When CuInSnO$_4$ (space group Imma, No. 74) is calculated with MACE-MPA-0 (machine-learned potential), the volume per atom is 13 A^3/atom. When Li$_3$GaIn$_2$O$_6$ (space group C2/m, No. 12) is calculated with PBE+D3(BJ), the volume per atom is 10 A^3/atom. When PtNiGeSi (space group Pmn21) is calculated with PBE, the volume per atom is 15 A^3/atom. When NbSn3S8 (space group P-3m1) is calculated with vdW-DF-C09, the volume per atom is 22 A^3/atom. When ScInAlGaO6 (space group R3) is calculated with SevenNet-0 (machine-learned potential), the volume per atom is 11 A^3/atom. When Si4GeC2Sn (space group P3m1) is calculated with PBEsol, the volume per atom is 17 A^3/atom. When BeGeAs$_2$ (space group R3m, No. 160) is calculated with PET-MAD-S 1.6 (machine-learned potential), the volume per atom is 20 A^3/atom. We ran PBEsol on cubic barium zirconate (space group Pm$\bar{3}$m, No. 221) and found that its volume per atom is 15 A^3/atom. In experiments on it, the volume is 14.73 Å³/atom (diffraction).